{"compound": "Ge2SeTe", "system": "sheet, -1.5% biaxial strain in its plane", "method": "HSE06 hybrid DFT", "calculated E_g^dir [eV]": 1.198, "total energy per atom referenced to zero strain [meV atom⁻¹]": 3.759, "mean in-plane stress (σ_xx + σ_yy)/2 (negative in compression) [N/m]": -0.820}
{"compound": "C10H8", "space_group": "No. 14", "system": "under 1.5 GPa", "method": "HSE06+D3", "calculated E_g^dir [eV]": 3.962, "hole eff. mass (directional harmonic avg.) [mₑ]": 1.933, "measured": "C10H8 (P21/c) at ambient pressure: optical gap = 3.9 eV (lowest singlet exciton)"}
{"compound": "cubic double perovskite Ba2YNbO6", "system": "+1% [111] uniaxial strain", "method": "HSE06@PBE", "calculated E_g^dir [eV]": 4.872, "measured": "unstrained Ba2YNbO6 (Fm-3m): band gap = 3.8 eV (powder, diffuse reflectance)"}
{"compound": "Cs2GeCl5Br", "space_group": "No. 107", "system": "+3% [001] uniaxial strain", "method": "DSH", "calculated E_g^dir [eV]": 5.260}
{"compound": "Ag2CaBr4", "space_group": "C2/m", "method": "DFT-LDA", "calculated E_g^dir [eV]": 1.887}
{"compound": "SrSnN2O8", "space_group": "No. 12", "method": "SOGGA11-X", "calculated E_g^dir [eV]": 7.020}
{"compound": "LaAgF4", "space_group": "P4/mmm", "method": "DD-r2SCANH", "calculated E_g^dir [eV]": 6.899}
{"compound": "Ta2O5", "space_group": "No. 12", "system": "+1.6% [001] uniaxial strain", "method": "GW (G0W0@HSE06)", "calculated E_g^dir [eV]": 5.795, "measured": "unstrained Ta2O5 (Amm2): band gap = 4.0 eV (powder, diffuse reflectance)"}
{"compound": "ZrPtS4", "space_group": "No. 10", "method": "GW (G0W0@PBE)", "calculated E_g^dir [eV]": 1.654}
{"compound": "ordered Ca2Sn0.5Si0.5O4", "space_group": "No. 65", "system": "constrained to the Ca4SiGeO8 lattice", "method": "B3LYP", "calculated E_g^dir [eV]": 6.385}
{"compound": "Ca3ScNSb2", "space_group": "No. 71", "system": "+1% [010] uniaxial strain, lateral dimensions fixed", "method": "HSE06 hybrid DFT", "calculated E_g^dir [eV]": 0.755, "total energy per atom referenced to zero strain [meV atom⁻¹]": 0.767, "uniaxial stress (tension positive) [GPa]": 1.323}
{"compound": "C4H16Cl6N2Pt", "space_group": "No. 71", "system": "under 2 GPa", "method": "r2SCANh", "calculated E_g^dir [eV]": 3.295}
{"compound": "ZnIn2SnN4", "space_group": "No. 6", "method": "HISS", "calculated E_g^dir [eV]": 1.445, "hole eff. mass (directional harmonic avg.) [mₑ]": 0.403}
{"compound": "CoAsO4", "space_group": "No. 12", "method": "evGW0@PBEsol", "calculated E_g^dir [eV]": 3.111}
{"compound": "CS14", "space_group": "No. 166", "system": "under 1.5 GPa", "method": "DFT-LDA", "calculated E_g^dir [eV]": 2.396}
{"compound": "K2CN2", "space_group": "No. 12", "method": "DD-r2SCANH", "calculated E_g^dir [eV]": 6.405}
{"compound": "InN", "system": "+3% [11-20]/[1-100] shear strain", "method": "PBE0", "calculated E_g^dir [eV]": 1.308, "total energy per atom referenced to zero strain [meV atom⁻¹]": 2.700, "stress in shear [GPa]": 1.883, "measured": "unstrained InN (P63mc): band gap = 0.69 eV"}
{"compound": "LiHfCoGe", "space_group": "No. 216", "method": "DD-r2SCANH", "calculated E_g^dir [eV]": 2.384}
{"compound": "Cd3ZnS3Te", "space_group": "P3m1", "method": "r2SCAN0", "calculated E_g^dir [eV]": 1.545}
{"compound": "HfSe2", "space_group": "No. 194", "method": "HSE06+D3(BJ)", "calculated E_g^dir [eV]": 1.366, "relative energy E_rel (reference: Pnma structure) [meV atom⁻¹]": 36.75, "measured": "HfSe2 (1T, P-3m1): smallest direct gap = 2.02 eV (reflectivity)"}
{"compound": "C20H13Br2P", "space_group": "No. 2", "method": "CAM-B3LYP", "calculated E_g^dir [eV]": 6.653}
{"compound": "orthorhombic tridymite (SiO2)", "space_group": "C2221", "system": "+2.4% biaxial strain in the (010) plane, other dimensions held", "method": "HSE06 hybrid DFT", "calculated E_g^dir [eV]": 7.303, "total energy per atom referenced to zero strain [meV atom⁻¹]": 1.417, "mean in-plane stress (negative in compression) [GPa]": 0.914, "measured": "unstrained SiO2 (P42/mnm): optical gap = 8.75 eV (single crystal, 290 K, optical absorption threshold)"}
{"compound": "MgLa2TiO6", "space_group": "R-3", "method": "HSE06 hybrid DFT", "calculated E_g^dir [eV]": 4.996}
{"compound": "Cd2Mg4Se3Te3", "space_group": "No. 156", "method": "HSE06 hybrid DFT", "calculated E_g^dir [eV]": 1.581}
{"compound": "KLiCrO4", "space_group": "No. 82", "system": "under biaxial strain of -1% in the (001) plane", "method": "HSE06 hybrid DFT", "calculated E_g^dir [eV]": 4.667, "hole eff. mass (directional harmonic avg.) [mₑ]": 5.276, "total energy per atom referenced to zero strain [meV atom⁻¹]": 0.486, "mean in-plane stress (negative in compression) [GPa]": -0.352}
{"compound": "Ba2Si3O8", "space_group": "P21", "system": "-1.5% biaxial strain in the (001) plane", "method": "GW (G0W0@PBEsol)", "calculated E_g^dir [eV]": 6.772}
{"compound": "bcc SF6", "space_group": "Im-3m", "method": "QSGW", "calculated E_g^dir [eV]": 14.36}
{"compound": "CsKTeSe", "space_group": "P3m1", "system": "-1.2% uniaxial strain along [11-20]", "method": "HSE06 hybrid DFT", "calculated E_g^dir [eV]": 1.778, "hole eff. mass (directional harmonic avg.) [mₑ]": 1.820, "total energy per atom referenced to zero strain [meV atom⁻¹]": 0.337, "uniaxial stress (tension positive) [GPa]": -0.183}
{"compound": "ordered In0.875Ga0.125Se0.5S0.5", "space_group": "No. 156", "system": "under biaxial strain of +1.5% in the (0001) plane", "method": "TPSS", "calculated E_g^dir [eV]": 0.536}
{"compound": "C6H3Cl2NO2", "space_group": "No. 11", "system": "under 6 GPa", "method": "rVV10", "calculated E_g^dir [eV]": 1.751}
{"compound": "BeZn3S4", "space_group": "No. 215", "method": "AK13", "calculated E_g^dir [eV]": 4.321}
{"compound": "PbHg6Te7", "space_group": "No. 160", "method": "HSE06 hybrid DFT", "calculated E_g^dir [eV]": 0.309}